C28H36S2 (P-1, No. 2) by HSE06 hybrid DFT -> calculated Eg^dir 3.39 eV, calculated band gap with SOC 3.37 eV
half-Heusler HfIrBi (F-43m) by HSE06 hybrid DFT -> calculated Eg^dir 0.06 eV, calculated band gap with SOC 0.00 eV
NiHf2S4 (Cm) by HSE06 hybrid DFT -> calculated Eg^dir 0.88 eV, calculated band gap with SOC 0.87 eV, calculated smallest direct gap including spin–orbit coupling (SOC) 0.89 eV
BaZrS3 (Pm-3m) by HSE06 hybrid DFT -> calculated Eg^dir 1.65 eV, calculated band gap with SOC 1.17 eV; vs experiment: BaZrS3 (distorted perovskite, Pnma): band gap 1.81 eV (ceramic, 300 K, photoluminescence)
GaC3H7S2 (P-1, No. 2) by HSE06 hybrid DFT -> calculated Eg^dir 4.68 eV, calculated band gap with SOC 4.57 eV
BaCaO6SrW (P-1, No. 2) by HSE06 hybrid DFT -> calculated Eg^dir 4.53 eV, calculated band gap with SOC 4.49 eV, calculated smallest direct gap including spin–orbit coupling (SOC) 4.51 eV
FeKSe2 (C2/c, No. 15) by HSE06 hybrid DFT -> calculated Eg^dir 2.20 eV
CsH3Li2S3 (P2_1/m, No. 11) by HSE06 hybrid DFT -> calculated Eg^dir 4.84 eV, calculated band gap with SOC 4.79 eV
LiN3O4·2H2O (C2/c) by r2SCAN+rVV10 -> calculated Eg^dir 3.64 eV
Cs2HfTe3 (Cmcm, No. 63) by r2SCAN+rVV10 -> calculated Eg^dir 1.20 eV, calculated band gap with SOC 1.14 eV
RbMgAsS3 (P21/m) by HSE06 hybrid DFT -> calculated Eg^dir 2.42 eV, calculated band gap with SOC 1.99 eV
NiO3Pt (R-3, No. 148) by HSE06 hybrid DFT -> calculated Eg^dir 3.61 eV, calculated band gap with SOC 3.48 eV
As2Ca2Mg (Cmc2_1, No. 36) by GW (G0W0@r2SCAN) -> calculated Eg^dir 2.68 eV, quasiparticle residue at the top of the valence band 0.77, Z(CBM) 0.78, calculated band gap with SOC 2.39 eV, calculated smallest direct gap including spin–orbit coupling (SOC) 2.64 eV
Ga2I8Mn (C2/m, No. 12) by HSE06 hybrid DFT -> calculated Eg^dir 2.80 eV, calculated band gap with SOC 2.47 eV
B3Dy2Na3O9 (Amm2, No. 38) by r2SCAN meta-GGA (remark: 4f levels left out) -> calculated Eg^dir 4.61 eV
K2HfBr2Cl4 (C2/m) by HSE06 hybrid DFT -> calculated Eg^dir 5.06 eV, calculated band gap with SOC 4.87 eV, calculated smallest direct gap including spin–orbit coupling (SOC) 4.87 eV